DFT results

[GGA-PBEsol] V2O3 (R-3m), -0.8% biaxial strain in the (0001) plane: V/N = 18 A^3/atom [measured: unstrained V2O3 (R-3c): volume 9.88 Å³/atom (diffraction)]
[GGA-PBEsol] MoReS2Se2, nanosheet: formation energy = -0.5 eV atom⁻¹
[GGA-PBE] Li2SrNb2Se7 (I4/mmm, no. 139) (remark: doubtful: it includes the strain energy of another functional's geometry): formation energy = -0.9 eV atom⁻¹
[GGA-PBE] AlMo (Cmmm, no. 65), cell parameters taken from TiMo: average nearest-neighbor distance ⟨dNN⟩ = 2.675 angstrom, mean distance d_avg of the 14 nearest atoms from the Al site = 2.931 angstrom
[PET-MAD-S 1.6 (machine-learned potential)] CuNb (Cmcm, no. 63): K0 = 165 GPa
[MACE-MPA-0 (machine-learned potential)] IrPt3Si4 (Pm, no. 6), -2.25% (001) biaxial strain: V/N = 15 A^3/atom
[SevenNet-l3i5 (machine-learned potential)] Mg3Zn4O7 (R3m, no. 160), +1% (11-20) biaxial strain: V/N = 12 A^3/atom
[PBE+D3(BJ)] LaIBr (P-3m1, no. 164), ordered P-3m1 structure with 25% unlike-atom pairs: calculated band gap = 0.0 eV
[PBE+D3(BJ)] Hf2ZrSe6 (P-3m1, no. 164), +1.6% (0001) biaxial strain: out-of-plane strain normal to (0001) = -0.642 %
[PBE0] beta-indium monoselenide: calculated band gap = 1.8 eV [measured: band gap 1.28 eV]
[DFT-LDA] ordered Ge0.125Si0.875 (Cm, no. 8): calculated Eg^dir = 0.851 eV
[PET-OMat-S (machine-learned potential)] inverse Heusler Fe2NiSi: V/N = 11 A^3/atom
[r2SCAN meta-GGA] ordered In0.5Al0.5N (P3m1, no. 156) (remark: doubtful: it includes the strain energy of another functional's geometry): formation energy = -0.7 eV atom⁻¹
[rev-vdW-DF2] GaAl3B2N6 (Cm, no. 8): calculated band gap = 2.0 eV
[DFT-LDA] scandium chloride (R-3, no. 148): hole conductivity effective mass (directional harmonic mean) = 1.031 m₀
[revTPSS] Mn4Bi3As (P-6m2, no. 187), cell parameters taken from Mn4Sb3As: N(EF) = 0.504 states/eV per atom, spin polarisation of the electronic states near the Fermi level = -13.49 %, maximum local spin moment = 3.285 Bohr magnetons
[DFT-LDA] Sc4GeTe7 (P-3m1, no. 164): hole conductivity effective mass (directional harmonic mean) = 0.382 m₀
[GGA-PBEsol] Heusler MnNi2Si: density of electronic states g(E) within roughly 0.2 eV on either side of the Fermi level = 0.684 states/eV per atom, mean Fermi speed = 3.907 10⁵ m/s, spin polarisation of the electronic states near the Fermi level = -30.67 %, C11 = 201.1 GPa, C12 = 203.1 GPa, C44 = 80.71 GPa
[DFT-LDA] ZnCdGa4O8 (F-43m, no. 216), pressurized to 7.5 GPa: calculated band gap = 2.2 eV
[DFT-LDA] BiInSTe2, sheet (remark: doubtful): ionisation energy = 5.1 eV
[PET-OMAD-S+D3(BJ) (machine-learned potential)] Ga4NPAs2 (Aem2, no. 39): V/N = 18 A^3/atom
[MACE-MPA-0 (machine-learned potential)] SnGeSe4 (Cmmm) (remark: doubtful: it relaxed to a cell whose proportions differ from the given one's by over 8%): V/N = 26 A^3/atom
[GGA-PBEsol] zinc metavanadate (C2, no. 5) (remark: doubtful): hole conductivity effective mass (directional harmonic mean) = 2.862 m₀
[r2SCAN meta-GGA] cubic trivanadium silicide, pressurized to 4 GPa (remark: doubtful): lowest Γ-point phonon frequency excluding acoustic modes (imaginary reported as negative) = 95.09 cm-1